Relaxed structures from a DFT study of interstitial W in PbS (Fm-3m)

They can include metastable forms and reference structures, such as a clean host or a free molecule. Learned potentials proposed many of the starting structures, and made any amorphous part.

A periodic cell (Pb27S27W, charge +2, net moment 4 μB), relaxed in DD-RSH-CAM:
55
Lattice="8.9129 0 -8.9129 0 8.9129 -8.9129 8.9129 8.9129 0" pbc="T T T"
Pb 8.888 11.81 -14.89
Pb 14.84 17.767 -14.858
S 8.93 8.887 -14.831
S 12.094 12.024 -14.822
S 14.698 14.587 -14.691
W 13.162 13.503 -13.167
S 14.822 12.041 -12.074
S 9.017 5.913 -11.88
Pb 8.88 8.879 -11.889
S 5.947 9.008 -11.886
S 11.897 15.006 -11.876
S 11.867 8.966 -11.842
S 8.916 11.838 -11.842
Pb 6.211 6.169 -11.583
Pb 11.61 11.616 -11.617
S 11.897 5.918 -9.012
S 5.931 11.85 -9.02
S 8.908 2.963 -8.9
Pb 2.938 5.942 -8.87
Pb 8.884 5.911 -8.89
S 2.972 8.889 -8.888
Pb 5.915 8.885 -8.888
S 8.91 8.896 -8.886
Pb 11.863 8.878 -8.9
S 14.857 8.886 -8.916
S 11.854 11.841 -8.918
Pb 14.877 11.815 -8.899
Pb 2.966 11.867 -8.915
Pb 8.874 11.854 -8.885
Pb 5.929 14.825 -8.922
S 8.924 14.843 -8.91
Pb 8.897 17.789 -8.916
S 5.945 5.904 -8.797
Pb 11.576 6.157 -6.209
Pb 6.11 11.65 -6.118
S 6.032 2.791 -6.024
S 2.869 6.005 -5.977
Pb 2.94 8.887 -5.974
Pb 5.898 5.878 -5.909
S 8.789 5.907 -5.928
S 5.955 8.731 -5.942
Pb 8.866 8.879 -5.941
S 11.903 8.995 -5.929
S 9.027 11.855 -5.924
Pb 11.859 11.876 -5.926
Pb 8.919 14.824 -5.936
Pb 2.962 0.057 -2.985
S 2.99 3.041 -2.988
Pb 5.917 2.964 -2.96
Pb 2.987 5.921 -2.996
Pb 5.954 8.894 -2.96
Pb 8.901 11.872 -2.978
Pb 8.867 5.943 -2.943
S 5.986 6.015 -2.87
S 8.909 8.885 -2.947

A periodic cell (Pb27S27W, charge +1, net moment 3 μB), relaxed in DD-RSH-CAM with forces of up to 0.12 eV/Å left:
55
Lattice="8.9129 0 -8.9129 0 8.9129 -8.9129 8.9129 8.9129 0" pbc="T T T"
Pb 8.921 8.855 -17.756
Pb 11.884 11.902 -17.79
Pb 17.81 14.994 -14.999
S 8.931 8.911 -14.888
Pb 11.909 14.864 -14.859
S 14.899 14.854 -14.858
Pb 14.836 17.789 -14.857
Pb 8.927 11.87 -14.825
S 11.882 11.882 -14.844
Pb 14.775 11.884 -14.845
S 14.577 12.073 -11.969
S 9.013 5.703 -11.857
Pb 14.77 8.842 -11.88
S 11.931 8.981 -11.875
Pb 5.96 11.836 -11.86
Pb 11.835 11.884 -11.888
Pb 8.926 14.767 -11.9
S 11.961 14.928 -11.867
Pb 14.825 14.859 -11.899
Pb 11.879 17.786 -11.903
Pb 8.879 8.893 -11.841
S 5.988 8.972 -11.843
S 8.767 11.689 -11.806
Pb 17.141 11.148 -11.24
S 5.97 5.912 -8.901
Pb 8.942 5.922 -8.888
Pb 3.035 5.989 -8.916
S 11.923 5.954 -8.881
S 2.97 8.918 -8.9
Pb 5.964 8.918 -8.914
Pb 11.893 8.885 -8.885
S 8.924 8.986 -8.941
Pb 8.903 11.838 -8.947
S 6.019 11.856 -8.927
S 11.966 11.895 -8.903
Pb 14.799 11.856 -8.851
Pb 5.941 14.837 -8.902
S 8.946 14.943 -8.915
S 14.828 8.848 -8.844
S 9.061 3.141 -8.694
Pb 3.133 2.956 -6.068
S 5.971 2.97 -5.992
Pb 5.941 5.971 -5.983
Pb 3.021 8.898 -5.973
S 11.907 8.916 -5.95
S 3.026 5.949 -5.942
S 8.956 5.907 -5.934
Pb 8.932 8.791 -5.923
S 5.949 8.906 -5.887
S 8.818 11.734 -5.938
W 0.832 3.775 -4.05
S 9.083 8.574 -3.093
S 6.02 6.019 -2.961
S 2.792 3.084 -2.943
Pb 3.093 6.039 -2.946

A periodic cell (Pb27S27W), relaxed in DD-RSH-CAM with forces of up to 0.12 eV/Å left:
55
Lattice="8.9129 0 -8.9129 0 8.9129 -8.9129 8.9129 8.9129 0" pbc="T T T"
Pb 11.918 11.918 -17.791
Pb 17.769 14.834 -14.856
Pb 14.837 17.707 -14.865
S 8.926 8.901 -14.85
S 12.138 12 -14.752
S 14.591 14.516 -14.671
W 12.922 13.731 -13.025
S 14.64 12.05 -12.157
S 12.032 8.817 -11.983
Pb 8.891 3.012 -11.902
S 9.163 6.005 -11.929
Pb 8.925 8.927 -11.911
S 6.041 8.956 -11.917
S 8.74 11.924 -11.916
S 11.895 15.19 -11.751
Pb 11.613 11.617 -11.673
Pb 6.232 6.015 -11.6
S 12.081 5.986 -9.098
S 5.993 11.852 -9.09
S 3.01 8.94 -8.963
S 9.047 14.763 -8.96
Pb 8.96 17.801 -8.965
S 8.959 2.912 -8.931
Pb 8.927 5.935 -8.883
S 8.92 8.846 -8.893
Pb 5.954 8.894 -8.912
Pb 11.922 8.918 -8.932
S 14.874 8.902 -8.926
Pb 14.903 11.813 -8.901
Pb 8.937 11.867 -8.93
Pb 5.971 14.832 -8.888
Pb 2.985 5.915 -8.785
S 11.948 11.911 -8.802
S 6.046 5.909 -8.749
Pb 11.453 6.013 -6.246
S 6.093 2.706 -6.105
Pb 6.053 11.746 -6.07
Pb 8.887 2.903 -5.989
S 2.744 6.058 -5.995
S 5.934 8.683 -5.95
Pb 2.977 8.941 -5.974
Pb 8.876 8.905 -5.966
S 11.91 8.934 -6
S 9.087 11.86 -5.97
Pb 2.97 2.979 -5.944
Pb 5.837 5.861 -5.868
S 8.625 5.918 -5.939
Pb 2.959 0.212 -2.994
Pb 5.928 2.989 -2.989
Pb 3.063 5.943 -3.025
Pb 8.844 5.918 -3.021
Pb 5.967 8.939 -2.997
S 9.007 8.957 -2.994
S 2.838 3.01 -2.877
S 6.087 6.069 -2.801

A periodic cell (Pb27S27W, charge +4), relaxed in DD-RSH-CAM:
55
Lattice="8.9129 0 -8.9129 0 8.9129 -8.9129 8.9129 8.9129 0" pbc="T T T"
Pb 14.866 14.867 -17.817
Pb 14.864 17.767 -14.878
S 8.946 8.902 -14.824
S 11.904 11.951 -14.765
S 14.602 14.464 -14.596
W 12.902 13.353 -13.356
S 14.619 12.276 -12.134
S 11.902 14.777 -11.952
Pb 8.932 2.969 -11.857
S 11.959 8.751 -11.884
Pb 8.877 8.918 -11.889
Pb 14.874 8.917 -11.859
Pb 5.971 11.865 -11.853
S 8.855 11.901 -11.866
S 9.055 5.951 -11.834
S 5.997 9.082 -11.849
Pb 6.29 6.183 -11.646
Pb 11.62 11.465 -11.53
S 11.971 5.955 -8.992
S 5.955 11.904 -8.975
Pb 5.971 2.903 -8.859
S 8.95 2.967 -8.899
Pb 8.883 5.933 -8.894
S 3.007 8.94 -8.902
Pb 5.936 8.903 -8.911
S 8.942 8.901 -8.889
Pb 11.87 8.886 -8.931
S 14.868 8.913 -8.864
Pb 8.884 11.871 -8.916
S 8.987 14.828 -8.892
Pb 2.923 5.944 -8.827
S 5.997 5.92 -8.812
S 11.92 11.936 -8.832
Pb 11.59 6.318 -6.291
Pb 6.259 11.634 -6.144
S 5.985 2.737 -6.028
Pb 8.784 2.903 -5.975
Pb 5.957 5.912 -5.961
S 2.843 5.987 -5.982
Pb 2.921 8.795 -5.993
Pb 11.878 11.872 -5.955
Pb 8.91 14.838 -5.963
S 8.821 5.915 -5.885
S 5.957 8.704 -5.888
Pb 8.862 8.881 -5.948
S 11.922 9.016 -5.944
S 9.043 11.857 -5.929
Pb 2.993 5.911 -3
S 8.984 8.91 -2.963
Pb 2.934 0.068 -2.939
S 2.88 2.885 -2.926
Pb 8.81 5.965 -2.947
S 5.998 6.141 -2.805
Pb 2.918 2.932 -0.105
Pb 8.902 8.904 -0.004

A periodic cell (Pb27S27W, charge +4, net moment 2 μB), relaxed in DD-RSH-CAM:
55
Lattice="8.9129 0 -8.9129 0 8.9129 -8.9129 8.9129 8.9129 0" pbc="T T T"
S 8.922 8.913 -14.821
S 11.976 11.968 -14.81
S 14.646 14.559 -14.632
W 13.119 13.318 -13.307
S 14.721 12.191 -12.03
S 9.023 5.911 -11.859
Pb 8.878 8.901 -11.887
S 11.895 8.873 -11.855
Pb 5.936 11.879 -11.868
S 11.98 14.797 -11.938
S 5.966 9.078 -11.841
S 8.894 11.855 -11.841
Pb 6.252 6.224 -11.628
Pb 11.588 11.55 -11.584
S 11.918 5.944 -8.952
S 5.947 11.884 -8.968
Pb 5.956 2.91 -8.852
S 8.921 2.962 -8.888
Pb 8.876 5.924 -8.905
S 2.996 8.912 -8.9
Pb 5.911 8.901 -8.916
S 8.925 8.889 -8.882
Pb 11.856 8.889 -8.922
S 14.873 8.901 -8.864
Pb 8.887 11.861 -8.899
S 11.863 11.869 -8.913
S 8.957 14.827 -8.894
Pb 11.84 14.843 -8.888
S 5.963 5.916 -8.815
Pb 11.591 6.231 -6.25
Pb 6.209 11.581 -6.186
S 5.968 2.805 -5.99
Pb 8.844 2.911 -5.965
Pb 5.935 5.918 -5.959
Pb 2.928 8.854 -5.976
Pb 8.865 8.885 -5.95
Pb 14.846 8.884 -5.964
Pb 8.921 14.847 -5.963
S 8.845 5.937 -5.906
S 2.878 5.969 -5.95
S 5.939 8.74 -5.896
S 11.869 8.962 -5.937
S 8.978 11.886 -5.924
Pb 11.863 11.873 -5.934
Pb 0.05 2.947 -2.958
S 2.94 2.943 -2.98
Pb 2.967 5.928 -2.996
Pb 5.957 8.9 -2.951
S 8.957 8.891 -2.953
Pb 11.86 8.934 -2.983
Pb 8.859 5.964 -2.944
S 5.995 6.099 -2.849
Pb 2.942 2.946 -0.047
Pb 5.946 5.958 -0.016
Pb 8.9 8.901 -0.006

A periodic cell (Pb27S27W, charge +2, net moment 2 μB), relaxed in DD-RSH-CAM:
55
Lattice="8.9129 0 -8.9129 0 8.9129 -8.9129 8.9129 8.9129 0" pbc="T T T"
S 8.937 8.9 -14.855
Pb 14.864 17.742 -14.884
S 12.149 12.044 -14.758
S 14.719 14.554 -14.708
W 13.112 13.604 -13.122
S 14.751 12.064 -12.146
S 9.009 5.944 -11.935
Pb 8.892 8.911 -11.914
S 11.926 8.912 -11.9
S 5.979 8.984 -11.903
S 8.867 11.885 -11.888
S 11.881 15.028 -11.842
Pb 6.247 6.179 -11.559
Pb 11.597 11.609 -11.615
S 5.95 11.86 -9.055
S 11.955 5.948 -8.983
S 8.933 2.975 -8.928
Pb 8.895 5.94 -8.908
S 3.001 8.916 -8.93
Pb 5.937 8.907 -8.896
S 8.93 8.911 -8.907
Pb 11.891 8.908 -8.911
S 14.876 8.904 -8.926
Pb 14.897 11.817 -8.897
Pb 2.979 11.883 -8.917
Pb 8.898 11.877 -8.907
S 11.895 11.876 -8.88
Pb 5.951 14.829 -8.908
S 8.967 14.833 -8.948
Pb 8.924 17.8 -8.945
Pb 2.966 5.938 -8.827
S 5.961 5.918 -8.798
Pb 11.55 6.161 -6.249
S 6.065 2.755 -6.062
Pb 6.137 11.698 -6.132
Pb 8.893 2.901 -5.995
Pb 2.975 8.889 -5.953
Pb 8.877 8.902 -5.958
S 11.914 8.959 -5.968
Pb 8.899 14.826 -5.955
Pb 5.91 5.888 -5.917
S 8.8 5.919 -5.944
S 2.884 6.004 -5.944
S 5.957 8.723 -5.949
S 9.063 11.859 -5.949
Pb 11.879 11.889 -5.949
Pb 2.955 0.106 -2.984
S 2.943 3.009 -2.95
Pb 5.94 2.982 -2.974
Pb 2.972 5.949 -2.979
Pb 8.826 5.94 -2.981
Pb 5.935 8.895 -2.994
S 8.953 8.917 -2.984
Pb 8.906 11.886 -2.988
S 5.966 6.024 -2.876

A periodic cell (Pb27S27W, charge +1, net moment 1 μB), relaxed in DD-RSH-CAM:
55
Lattice="8.9129 0 -8.9129 0 8.9129 -8.9129 8.9129 8.9129 0" pbc="T T T"
Pb 11.873 11.888 -17.765
Pb 14.855 14.845 -17.804
Pb 8.929 8.879 -17.725
S 11.988 11.849 -14.963
S 8.944 8.937 -14.882
Pb 11.946 14.866 -14.892
S 14.88 14.859 -14.882
Pb 8.924 11.896 -14.777
Pb 14.792 11.884 -14.839
Pb 14.858 17.803 -14.845
S 14.549 12.035 -11.975
S 8.922 5.776 -11.883
S 11.917 8.927 -11.931
Pb 14.783 8.86 -11.863
S 5.971 8.96 -11.899
Pb 11.82 11.89 -11.878
Pb 8.949 14.786 -11.887
Pb 14.796 14.831 -11.881
S 11.924 14.873 -11.922
Pb 11.875 17.719 -11.892
Pb 8.865 8.945 -11.806
Pb 5.959 11.85 -11.842
S 8.74 11.734 -11.679
Pb 17.132 11.102 -11.188
S 11.9 5.95 -8.955
S 11.926 11.893 -8.998
S 8.928 14.931 -8.966
S 5.955 5.881 -8.934
Pb 3.039 5.971 -8.917
S 14.804 8.839 -8.893
S 2.932 8.9 -8.949
Pb 5.97 8.928 -8.902
Pb 11.907 8.888 -8.889
S 8.896 8.956 -8.932
S 5.949 11.833 -8.932
Pb 8.892 11.859 -8.902
Pb 5.895 2.956 -8.841
Pb 8.936 5.923 -8.83
S 8.995 3.119 -8.587
Pb 3.117 2.969 -6.079
Pb 0.031 6.094 -6.099
S 6.026 2.977 -5.989
S 3.002 5.931 -5.993
Pb 5.972 5.973 -5.988
S 8.93 5.974 -5.976
Pb 3.047 8.903 -5.988
S 11.915 8.863 -5.988
Pb 8.957 8.81 -5.91
S 5.962 8.899 -5.935
S 8.983 11.859 -5.742
W 0.852 3.829 -3.797
S 9.077 8.587 -3.121
S 2.804 2.932 -3.04
S 6.007 6.013 -2.997
Pb 3.161 6.097 -2.973

A periodic cell (Pb27S27W, charge +3, net moment 3 μB), relaxed in DD-RSH-CAM:
55
Lattice="8.9129 0 -8.9129 0 8.9129 -8.9129 8.9129 8.9129 0" pbc="T T T"
Pb 14.863 14.845 -17.806
Pb 14.86 17.766 -14.891
S 8.937 8.901 -14.825
S 11.996 12.034 -14.745
S 14.63 14.427 -14.645
W 13.05 13.342 -13.14
S 14.694 12.115 -12.046
S 8.995 5.968 -11.87
S 11.961 8.8 -11.898
Pb 8.885 8.919 -11.891
S 6.003 9.057 -11.877
S 8.821 11.927 -11.876
S 11.895 14.852 -11.888
Pb 6.242 6.243 -11.652
Pb 11.531 11.482 -11.55
S 11.937 5.962 -8.97
S 5.956 11.881 -9.015
Pb 5.971 2.904 -8.857
S 8.944 2.97 -8.915
Pb 8.884 5.937 -8.895
S 3.003 8.921 -8.916
Pb 5.928 8.898 -8.902
S 8.931 8.903 -8.881
Pb 11.866 8.898 -8.917
S 14.87 8.908 -8.898
Pb 8.884 11.868 -8.891
S 11.901 11.907 -8.854
S 8.968 14.827 -8.911
Pb 2.942 5.933 -8.842
S 5.976 5.922 -8.85
Pb 11.619 6.241 -6.243
Pb 6.198 11.659 -6.184
S 6.002 2.731 -6.019
Pb 8.848 2.906 -5.973
Pb 5.946 5.909 -5.957
S 2.85 6.006 -5.954
Pb 2.931 8.845 -5.966
Pb 8.864 8.881 -5.956
S 11.915 9.002 -5.966
Pb 8.892 14.841 -5.961
S 8.837 5.913 -5.917
S 5.955 8.685 -5.923
S 9.017 11.865 -5.939
Pb 11.868 11.876 -5.944
Pb 2.926 0.074 -2.966
Pb 0.037 2.969 -2.953
Pb 5.936 2.979 -2.965
Pb 2.981 5.926 -2.995
Pb 8.829 5.949 -2.957
Pb 5.944 8.873 -2.97
S 8.967 8.927 -2.96
S 2.907 2.931 -2.935
S 5.973 6.069 -2.847
Pb 2.948 2.961 -0.043
Pb 8.907 8.903 -0.017
